DFT (PBE) run on AlIn2Ga2P3As2 (No. 8) finished: calculated E_g = 0.66 eV
DFT (PBE) run on In3Ga2P4As (No. 160) finished: calculated E_g = 0.00 eV
LDA (VWN) run on intermetallic TaMo, (100)-oriented film, about 10 Å thick finished: calculated E_g = 0.00 eV
HSE06@PBE run on orthorhombic germanium monosulfide, atomically thin sheet, 1 layer finished: calculated E_g = 2.24 eV; vs measured: GeS (Pnma): band gap = 1.6 eV (nanostructure, 60 layers, absorption edge)
DFT-LDA run on Ga5P3As2 (No. 160), (11-20) face, 5.9 Å film finished: calculated E_g = 0.37 eV; vs measured: bulk GaAs0.4P0.6 (alloy, F-43m): band gap = 2.1 eV (300 K)
PBE0 run on scandium indium nitride (ScInN2) (No. 123) finished: calculated E_g = 2.35 eV
r2SCAN meta-GGA run on W2Mo3 (C2/m), (100) surface, 12.9 Å film finished: calculated E_g = 0.00 eV
HSE06 hybrid DFT run on 1T-HfS2 (P-3m1) finished: calculated E_g = 1.61 eV; vs measured: band gap = 1.96 eV (indirect)
DFT (PBE) run on titanium monoselenide, (100)-oriented film, about 10 Å thick finished: calculated E_g = 0.00 eV
PBE0@PBE run on GeSiO4 (No. 14), (010) face, 8.7 Å film finished: calculated E_g = 5.55 eV
rev-vdW-DF2 run on CdI2-type MgI2 (P-3m1), sheet, 2 layers finished: calculated E_g = 3.56 eV
RPBE run on intermetallic Fe2Pt3Ni (No. 10) finished: calculated E_g = 0.00 eV
revPBE run on intermetallic Li3Ga2 (No. 166), (0001) face, 9.2 Å film finished: calculated E_g = 0.00 eV
DFT (PBE) run on BaZnAsF (P4/nmm) finished: calculated E_g = 0.34 eV
HSEsol run on AlBN2, atomically thin sheet finished: calculated E_g = 4.61 eV
r²SCAN+rVV10 run on GeSb2S2Te2 (No. 160), atomically thin sheet, 1 layer finished: calculated E_g = 0.28 eV
DFT-LDA run on marcasite FeTe2 (Pnnm), (010) surface, 9.4 Å film (remark: doubtful) finished: calculated E_g = 0.00 eV; vs measured: bulk FeTe2 (marcasite, Pnnm): band gap = 0.92 eV (polycrystal, thermal gap, from data above 600 K)
r²SCAN+D3(BJ) run on Sc4O3Se2S (C2), (100) surface, 17.5 Å film (remark: doubtful: the cells may differ in a second way, such as a distortion that only some of them made, so their differences needn't come from the stated change) finished: calculated E_g = 1.44 eV
PBE+D3 run on CuAlNCl (No. 156), (11-20) face, 6.5 Å film finished: calculated E_g = 1.55 eV
DFT-LDA run on antifluorite potassium selenide (No. 225) finished: calculated E_g = 2.13 eV
revPBE run on Fe2SbAsS2 (No. 2), (010) face, 10.8 Å film (remark: doubtful) finished: calculated E_g = 0.00 eV
HSE06 hybrid DFT run on rock-salt tin(II) selenide, (001) face, 8.9 Å film finished: calculated E_g = 0.53 eV; vs measured: bulk SnSe (orthorhombic (GeS-type, Pnma)): band gap = 0.89 eV (single crystal, 300 K, optical absorption)
HSE06@PBE run on gallium tantalum niobium oxide (Ga2TaNbO8) (No. 122) finished: calculated E_g = 4.07 eV
DFT (PBE) run on B4 zinc(II) oxide finished: calculated E_g = 0.72 eV; vs measured: band gap = 3.2 eV (300 K)